First-principles data

## In4Te2SeS in P3m1, P3m1 order with 0% unlike pairs
PBE+D4 results
theoretical Eg: 0.2 eV

## GeSi11 in Cm
GW (G0W0@PBEsol) results
theoretical Eg: 1.0 eV

## ordered Si2.75Ge0.25N4 in P1, -2% uniaxial strain along [001]
PBE+D3(BJ) results
theoretical Eg: 4.6 eV

## LaYC2I2 in Cm, +2.4% biaxial strain in the (001) plane
PBE+D3(BJ) results
theoretical Eg: 0.0 eV

## InAlPAs in Pmm2, on the lattice of InGaPAs
HSE06+SOC results
theoretical Eg: 1.7 eV

## LuScSi2O7 in C2, +0.8% biaxial strain in the (010) plane
B3LYP results
theoretical Eg: 7.0 eV

## Ir2CoNiSi4 in Pm, +1.8% shear strain between [001] and [010]
GGA-PBE results
theoretical Eg: 0.0 eV

## AgMgN in P63/mmc
r²SCAN results
theoretical Eg: 0.0 eV

## SiO2 in P6222
GGA-PBE results
theoretical Eg: 5.7 eV
measured: SiO2 (phase not stated): band gap 9.0 eV (indirect)

## 3R-GaSe, -0.8% biaxial strain in the (0001) plane
HSE06@PBE results
remark: doubtful: the step to a band edge, which was taken from another method's bands, may not hold here
theoretical Eg: 1.6 eV
measured: unstrained GaSe (R3m): band gap 2.01 eV (295 K, photoluminescence peak)

## H2CuSiO4 in Pm
GGA-PBE results
theoretical Eg: 2.0 eV
measured: H2CuSiO4 (rhombohedral dioptase, hexahydrate, R-3): band gap 3.8 eV (powder, 300 K, UV-VIS reflectance)

## WNbSe3Te in P3m1, +3% biaxial strain in the (0001) plane, other dimensions held
r²SCAN+rVV10 results
theoretical Eg: 0.0 eV

## B20 RuSi
DFT-LDA results
theoretical Eg: 0.2 eV
measured: band gap 0.31 eV (activated resistivity)

## NbPI in P-6m2, at 1.5 GPa
optB88-vdW results
theoretical Eg: 0.0 eV

## Co2AgTi in P-6m2
GGA-PBE results
theoretical Eg: 0.0 eV

## Zn6SeTe5 in P3m1, +2% uniaxial strain along [1-100]
HSE06@PBE results
theoretical Eg: 1.5 eV